crystal	symmetry	system	expt.	functional	V/N [Å3/atom]
orthorhombic Sc3MnC4	Immm	-	-	PBEsol	11
orthorhombic Ag2GeS3	Cmc21	no spin	Ag2GeS3 (Cmc21): volume 22.06 Å³/atom (diffraction)	r²SCAN+rVV10	22
tetragonal Ca2ScAsS2	I4/mmm	-	-	r²SCAN+rVV10	22
monoclinic Ru2VO6	P21/c	-	-	r²SCAN+U	10
trigonal TiNF	P3m1	-	-	rev-vdW-DF2	13
monoclinic Ge5OSe4	P21/c	-	-	r²SCAN+rVV10	22
ScAg3GaBi3	R3m	-	-	r²SCAN+rVV10	25
trigonal InTiIrO5	P3m1	-	-	r²SCAN+U	12
Cu2ZnAs2	R-3m	-	-	r²SCAN+rVV10	18
NbFeNiAs	P21	-	-	r²SCAN+rVV10	14
orthorhombic Be37Si5P26	C222	-	-	r²SCAN	14
monoclinic YV4O8	P21/c	-	-	r²SCAN	11
monoclinic SrSc2IrO6	P21/c	no spin	-	r²SCAN	12
Ti3V2O8	P42/nnm	-	-	r²SCAN+U	11
monoclinic Ti2RuSi	Cm	-	-	r²SCAN	15
monoclinic Sc2B3N5	P21/c	-	-	r²SCAN	10
tetragonal MgC2	P42/mnm	-	-	r²SCAN+rVV10	13
tetragonal BaGeAs2	I-42d	-	-	r²SCAN	28
Be4SiC3	I-4m2	-	-	r²SCAN	8
NiSi2Sb	P21/m	-	-	r²SCAN+rVV10	18
rhombohedral SiB2CS2	R-3m	-	-	r²SCAN+rVV10	13
monoclinic Sb2SiS5	P21/c	-	-	r²SCAN+rVV10	27
hexagonal Ba2La2NiAs4	P-6m2	-	-	r²SCAN	30
SrFe5Ni4Si4	I4/mcm	-	-	r²SCAN	13
trigonal WReN2	P-3m1	-	-	r²SCAN	10
Zr6Si	I4/mmm	-	-	r²SCAN	23
trigonal ZnMnO2	P3m1	-	-	r²SCAN+U	13
AuGaSiF6	R3m	-	-	r²SCAN	16
ZrB8	Cm	-	-	r²SCAN	8
Ti2FeZn3	P63/mmc	-	-	r²SCAN	14
orthorhombic Al4As2Se3	Imm2	-	-	r²SCAN+rVV10	24
Co8NiGe	Cmmm	-	-	r²SCAN	11